DFT results

GGA-PBEsol predicts that L12 CuAu3 has an average volume per atom of 15.7 A^3/atom. Experiment gives CuAu3 (Pm-3m) a volume of 17.07 Å³/atom (diffraction). GGA-PBEsol gives CuBiSe2 in R3m an average volume per atom of 26.0 A^3/atom. r²SCAN predicts that SrZnSi3 in I4mm has an average volume per atom of 19.3 A^3/atom. SevenNet-l3i5 (machine-learned potential) predicts that CrMnSi2 in P2_1 (+3% uniaxial strain along [010]) has an average volume per atom of 11.9 A^3/atom. RPBE gives zinc-blende ZnSe in F-43m an average volume per atom of 25.3 A^3/atom. Experimentally, ZnSe (F-43m) has a volume of 22.55 Å³/atom (diffraction). GGA-PBE gives HfPtP2Cl2 in P2/m an average volume per atom of 21.1 A^3/atom. GGA-PBEsol gives Ba2BiTaO6 in R-3 (+2% biaxial strain in the (0001) plane) an average volume per atom of 16.0 A^3/atom. GGA-PBE predicts that Ga2Al2N3As in Cm (-0.75% uniaxial strain along [001]) has an average volume per atom of 13.8 A^3/atom. GGA-PBE predicts that Y2Cr12Sb7 in P3 has an average volume per atom of 19.1 A^3/atom. WC predicts that ordered Ga0.5Al0.5Sb in P-4m2 (+3% uniaxial strain along [110]) has an average volume per atom of 29.2 A^3/atom. PBE+D3(BJ) predicts that WMoSe2Te2 in P3m1 has an average volume per atom of 21.9 A^3/atom. GGA-PBE predicts that BC2N in Pmm2 (-2.25% biaxial strain in the (100) plane) has an average volume per atom of 5.7 A^3/atom. PET-MAD-S 1.6 (machine-learned potential) predicts that InAlPSb in P3m1 has an average volume per atom of 27.5 A^3/atom. rigid-ion Morse (force field) predicts that BaSrZrTiO6 in Pmm2 (-2.4% uniaxial strain along [001]) has an average volume per atom of 13.3 A^3/atom. r²SCAN predicts that δ-MoN in P63mc has an average volume per atom of 10.0 A^3/atom. As measured, it has a volume of 10.01 Å³/atom (diffraction). GFN1-xTB (tight binding) gives ordered Ge0.9Si0.1 in R3m (-1.5% biaxial strain in the (10-10) plane) an average volume per atom of 23.7 A^3/atom. PET-OMAD-S (machine-learned potential) predicts that Mg4SSeTe2 in Cm has an average volume per atom of 28.5 A^3/atom. optB88-vdW gives ordered W0.5Mo0.5Se2 in Cc an average volume per atom of 21.4 A^3/atom. optB88-vdW gives CdI2-type hafnium diselenide an average volume per atom of 25.7 A^3/atom. MACE-MPA-0 (machine-learned potential) predicts that PbLaFeTiO6 in F-43m has an average volume per atom of 12.5 A^3/atom. GGA-PBEsol predicts that Cu5NiSn2 in Amm2 (at 2.5 GPa) has an average volume per atom of 13.3 A^3/atom. GGA-PBE gives MgLiP in P-62m an average volume per atom of 15.9 A^3/atom. PBE+D3(BJ) predicts that WSeTe in P63mc (-2.25% biaxial strain in the (0001) plane) has an average volume per atom of 21.1 A^3/atom. r²SCAN gives α-chromium(III) oxide an average volume per atom of 9.7 A^3/atom. Experiment gives it a volume of 9.65 Å³/atom (diffraction).